Calculated properties

formula & space group & case & method & remark & result & experimental value \\
\hline
SrTiO3 & Pm & Pb substituting for Sr, 1 in 6 & TPSS & - & theoretical largest E$_g$ near the Fermi energy 2.067 eV; theoretical E$_{LUMO}$ − E$_{HOMO}$ 2.067 eV & SrTiO3 (perovskite): band gap 3.2 eV (n-type anode, band-gap light photon energy) \\
orthorhombic ordered In$_{0.5}$Ga$_{0.5}$N & Pmc2$_1$, No. 26 & neutral gallium-site vacancy (VGa), 32-atom cell & HSE06@PBE & - & theoretical largest E$_g$ near the Fermi energy 0.618 eV; theoretical E$_{LUMO}$ − E$_{HOMO}$ 0.618 eV; net spin magnetisation per cell 3 Bohr magnetons; maximum local spin moment 0.237 Bohr magnetons & In0.5Ga0.5N (alloy, wurtzite, P63mc): band gap 1.75 eV (film, 295 K, optical absorption) \\
hexagonal InAlO$_3$ & P6$_3$/mmc, No. 194 & neutral oxygen-site vacancy (VO) (4-fold site), 40-atom cell & B3LYP & doubtful & theoretical largest E$_g$ near the Fermi energy 2.195 eV & - \\
antiperovskite Na$_3$OCl & - & neutral oxygen self-interstitial (O$_{\mathrm{i}}$), 40-atom cell & PBE & doubtful & theoretical largest E$_g$ near the Fermi energy 1.180 eV & - \\
beta-sodium disulfide & - & under +1% of biaxial strain in the (0001) plane & optB88-vdW & - & theoretical largest E$_g$ near the Fermi energy 1.409 eV; theoretical E$_{LUMO}$ − E$_{HOMO}$ 1.409 eV & - \\
hexagonal ordered W$_{0.5}$Mo$_{0.5}$Se$_2$ & P$\bar{6}$m2, No. 187 & substitutional antimony on the selenium site (SbSe) (next to 3 W), 6.25% Sb & optB88-vdW & - & theoretical largest E$_g$ near the Fermi energy 0.872 eV; theoretical E$_{LUMO}$ − E$_{HOMO}$ 0.000 eV & W0.5Mo0.5Se2 (monolayer, P63/mmc): optical gap 1.65 eV (monolayer, 12 K, photoluminescence) \\
rhombohedral ordered Cd$_{0.5}$Hg$_{0.5}$S$_{0.5}$Se$_{0.5}$ & R3m, No. 160 & - & HSE06+D3(BJ) & - & theoretical largest E$_g$ near the Fermi energy 0.879 eV; theoretical E$_{LUMO}$ − E$_{HOMO}$ 0.879 eV & - \\
trigonal MgBe$_2$As$_2$ & P$\bar{3}$m1, No. 164 & neutral beryllium-site vacancy (VBe), 45-atom cell & r²SCAN+D3(BJ)-ATM & - & theoretical largest E$_g$ near the Fermi energy 0.782 eV; theoretical E$_{LUMO}$ − E$_{HOMO}$ 0.000 eV & - \\
inverse spinel magnesium gallate & Imma, No. 74 & neutral oxygen-site vacancy (VO) (next to 3 Ga and 1 Mg), 28-atom cell & r²SCAN+D3(BJ) & - & theoretical largest E$_g$ near the Fermi energy 1.811 eV; theoretical E$_{LUMO}$ − E$_{HOMO}$ 1.811 eV & - \\
rhombohedral MgZn$_2$O$_3$ & R3, No. 146 & substitutional copper on the zinc site (CuZn) (site 2 of 2), 1 in 8 & HSEsol & doubtful & theoretical largest E$_g$ near the Fermi energy 2.787 eV & MgZn2O3 (alloy, P63mc): band gap 3.99 eV (film, optical transmission) \\
orthorhombic ordered AlP$_{0.25}$As$_{0.75}$ & Pmm2, No. 25 & neutral phosphorus-site vacancy (VP), 32-atom cell & LDA & doubtful: the moment doesn't fit the electron count, so bands are partly filled on this k-mesh & theoretical largest E$_g$ near the Fermi energy 0.761 eV; theoretical E$_{LUMO}$ − E$_{HOMO}$ 0.000 eV & - \\
monoclinic Al$_6$PAs$_2$Sb$_3$ & Pm, No. 6 & - & HSE06@PBE & - & theoretical largest E$_g$ near the Fermi energy 1.235 eV; theoretical E$_{LUMO}$ − E$_{HOMO}$ 1.235 eV & - \\
Ge3Si3N8 & R3 & neutral Si interstitial, 28-atom cell & PBE0@PBE & - & theoretical largest E$_g$ near the Fermi energy 3.375 eV; theoretical E$_{LUMO}$ − E$_{HOMO}$ 3.375 eV & - \\
WMoSe2Te2 & P-6m2 & - & r2SCAN & - & theoretical largest E$_g$ near the Fermi energy 0.420 eV; theoretical E$_{LUMO}$ − E$_{HOMO}$ 0.420 eV & - \\
CuPt-ordered GaP$_{0.5}$As$_{0.5}$ & R3m, No. 160 & neutral gallium-site vacancy (VGa) (next to 1 As and 3 P), 28-atom cell & PBEsol & - & theoretical largest E$_g$ near the Fermi energy 1.023 eV; theoretical E$_{LUMO}$ − E$_{HOMO}$ 0.000 eV & undoped GaP0.5As0.5 (alloy, F-43m): band gap 2.05 eV \\
rhombohedral ordered In$_{0.5}$Ga$_{0.5}$S & R3m, No. 160 & neutral gallium-on-indium antisite (GaIn), 28-atom cell & PBE+D3 & - & theoretical largest E$_g$ near the Fermi energy 1.058 eV; theoretical E$_{LUMO}$ − E$_{HOMO}$ 1.058 eV & - \\
Mg2Zn3O5 & Cm & Ga substituting for Zn (site 2 of 3), 1 in 9 & PBE & - & theoretical largest E$_g$ near the Fermi energy 1.432 eV; theoretical E$_{LUMO}$ − E$_{HOMO}$ 0.000 eV & Zn0.6Mg0.4O (alloy, wurtzite, P63mc): optical gap 4.35 eV (film, 298 K, approximate, excitonic absorption edge, barrier layers, optical transmittance) \\
orthorhombic ordered Sn$_{0.25}$Si$_{0.75}$O$_2$ & Cmmm, No. 65 & substitutional germanium on the silicon site (GeSi) (site 2 of 2), 1 in 6 & HSE06@PBE & - & theoretical largest E$_g$ near the Fermi energy 4.983 eV; theoretical E$_{LUMO}$ − E$_{HOMO}$ 4.983 eV & - \\
orthorhombic VAsO$_5$ (vanadyl arsenate) & Pmn2$_1$, No. 31 & substitutional phosphorus on the arsenic site (P$_{\mathrm{As}}$), 1 in 4 & HSE03 & - & theoretical largest E$_g$ near the Fermi energy 2.662 eV; theoretical E$_{LUMO}$ − E$_{HOMO}$ 2.662 eV & - \\
orthorhombic ordered PbS$_{0.75}$Se$_{0.25}$ & Cmmm, No. 65 & substitutional aluminum on the lead site (AlPb) (next to 5 S and 1 Se), under +1.5% of biaxial strain in the (001) plane ({110} on the underlying cubic axes), 12.5% Al & r²SCAN+rVV10 & - & theoretical largest E$_g$ near the Fermi energy 0.671 eV; theoretical E$_{LUMO}$ − E$_{HOMO}$ 0.000 eV & - \\
monoclinic In$_2$GeSiO$_7$ & Cm, No. 8 & substitutional phosphorus on the oxygen site (PO) (site 1 of 5), 1 in 21 & HSE06@PBE & - & theoretical largest E$_g$ near the Fermi energy 1.885 eV; theoretical E$_{LUMO}$ − E$_{HOMO}$ 1.885 eV; net spin magnetisation per cell 1 Bohr magnetons & - \\
NbS2I2 & - & Te substituting for I in a sheet, 8.33% Te & HSE06@PBE & - & theoretical largest E$_g$ near the Fermi energy 1.299 eV; theoretical E$_{LUMO}$ − E$_{HOMO}$ 0.980 eV; net spin magnetisation per cell 1 Bohr magnetons; maximum local spin moment 0.284 Bohr magnetons & - \\
cubic K$_2$S (potassium sulfide) & Fm$\bar{3}$m, No. 225 & substitutional arsenic on the sulfur site (AsS), 1 in 8 & PBEsol & - & theoretical largest E$_g$ near the Fermi energy 1.276 eV; theoretical E$_{LUMO}$ − E$_{HOMO}$ 0.000 eV & - \\
GeSi3 & R3m & Ga substituting for Ge, 1 in 7 & SCAN & doubtful: the k-points may have missed a band edge, or a crossing of bands & theoretical largest E$_g$ near the Fermi energy 0.693 eV; theoretical E$_{LUMO}$ − E$_{HOMO}$ 0.000 eV & - \\
orthorhombic dicalcium germanide & - & substitutional arsenic on the germanium site (AsGe), 12.5% As & PBEsol & - & theoretical largest E$_g$ near the Fermi energy 0.299 eV; theoretical E$_{LUMO}$ − E$_{HOMO}$ 0.000 eV & - \\
rhombohedral Al$_2$O$_3$ (alumina) & R3m, No. 160 & substitutional zinc on the aluminum site (ZnAl) (6-fold site), 1 in 14 & HSE06 & - & theoretical largest E$_g$ near the Fermi energy 5.388 eV; theoretical E$_{LUMO}$ − E$_{HOMO}$ 0.000 eV; net spin magnetisation per cell 1 Bohr magnetons; maximum local spin moment 0.140 Bohr magnetons & undoped Al2O3 (phase not stated): band gap 9.0 eV \\
trigonal WSeS (tungsten sulfoselenide) & P3m1, No. 156 & - & HSE06 & - & theoretical largest E$_g$ near the Fermi energy 1.326 eV; theoretical E$_{LUMO}$ − E$_{HOMO}$ 1.326 eV & WSeS (R3m): optical gap 1.84 eV (film, 1 layer, photoluminescence band centre) \\
tetragonal ScSnSe$_2$I & I$\bar{4}$m2, No. 119 & substitutional aluminum on the tin site (AlSn), 1 in 5 & HSE06 & - & theoretical largest E$_g$ near the Fermi energy 0.815 eV; theoretical E$_{LUMO}$ − E$_{HOMO}$ 0.042 eV; net spin magnetisation per cell 1 Bohr magnetons; maximum local spin moment 0.108 Bohr magnetons & - \\
monoclinic Mg$_2$CdO$_3$ & C2/m, No. 12 & - & HSE06 & - & theoretical largest E$_g$ near the Fermi energy 3.531 eV; theoretical E$_{LUMO}$ − E$_{HOMO}$ 3.531 eV & - \\
hexagonal lanthanum oxide & - & neutral oxygen-site vacancy (VO) (6-fold site), 30-atom cell & RPBE & - & theoretical largest E$_g$ near the Fermi energy 2.996 eV; theoretical E$_{LUMO}$ − E$_{HOMO}$ 0.694 eV & undoped La2O3 (P-3m1): band gap 6.0 eV (indirect, approximate) \\
CuAgBr2 & P-4m2 & neutral Ag-on-Cu antisite, 32-atom cell & r2SCAN & - & theoretical largest E$_g$ near the Fermi energy 0.773 eV; theoretical E$_{LUMO}$ − E$_{HOMO}$ 0.773 eV & - \\
triclinic MgH$_4$As$_2$O$_8$ & P$\bar{1}$, No. 2 & substitutional silicon on the arsenic site (SiAs) (site 1 of 2), 1 in 4 & HSE06@PBE & - & theoretical largest E$_g$ near the Fermi energy 4.378 eV; theoretical E$_{LUMO}$ − E$_{HOMO}$ 0.937 eV; net spin magnetisation per cell 1 Bohr magnetons; maximum local spin moment 0.191 Bohr magnetons & - \\